Computed values

| crystal | symmetry | system | functional | remark | result | experiment |
|---|---|---|---|---|---|---|
| Au4Sn2BiSb | P2 | - | PBEsol | - | DOS near EF (about ±0.4 eV) 0.464 states/eV per atom; E − E(I4/mmm ordering) 0.751 meV atom⁻¹ | - |
| K2S5 | C2/m | - | r2SCAN | - | incompressibility 23 GPa | - |
| SnCdTeSe | P4/mmm | at 2 GPa | OFR2 | - | V/N 26 Å^3/atom | - |
| LaCeNi2Bi2 | P-4m2 | - | PBEsol | - | V/N 24 Å^3/atom | - |
| Co4Ni3 | I4/mmm | - | PBEsol | - | second-order elastic constant C13 196.3 GPa; second-order elastic constant C33 324.5 GPa; second-order elastic constant C44 165.9 GPa; largest atomic spin magnetic moment 1.667 μB; ν_VRH 0.294; polycrystalline longitudinal elastic wave velocity vl 6.444 km/s | - |
| ZrTl2 | I41/amd | - | r2SCAN | - | formation energy 0.0 eV atom⁻¹ | - |
| V2CO | P63/mmc | - | PET-MAD-S 1.6 (machine-learned potential) | - | Hill shear modulus 78.74 GPa; VRH-averaged elastic modulus E 212.9 GPa; second-order elastic constant C11 325.5 GPa; second-order elastic constant C12 181.2 GPa; second-order elastic constant C13 196.1 GPa; second-order elastic constant C33 359.4 GPa | - |
| Ti4Mn3Ru | Pmmm | -2.4% biaxial strain in the (001) plane, other dimensions held | r2SCAN | doubtful | magnetic moment 0.2 Bohr magnetons per atom | - |
| BeCd2Te2Se | Cm | on the lattice of BeZn2Te2Se | HSE12 | - | calculated electronic band gap 2.0 eV | - |
| PdSn3 | Pmmn | -1% biaxial strain in the (001) plane | r2SCAN | - | unit-cell parameter a 3.489 Å; cell length b 5.952 Å; c 8.931 Å; theoretical density 8.282 g/cm3; nearest-neighbor distance averaged over all atoms 2.781 Å; minimum distance from Pd to its nearest neighbors 2.763 Å | - |
| gallium niobate (GaNbO4) | C2/m | +3% biaxial strain in the (001) plane | r2SCAN | - | V/N 13 Å^3/atom | unstrained GaNbO4 (C2): volume 12.59 Å³/atom (diffraction) |
| Ti4WMn5 | P4/mmm | - | WC | - | DOS near EF (about ±0.2 eV) 0.881 states/eV per atom; spin polarization P close to the Fermi level -28.14 %; largest atomic spin magnetic moment 0.839 μB | - |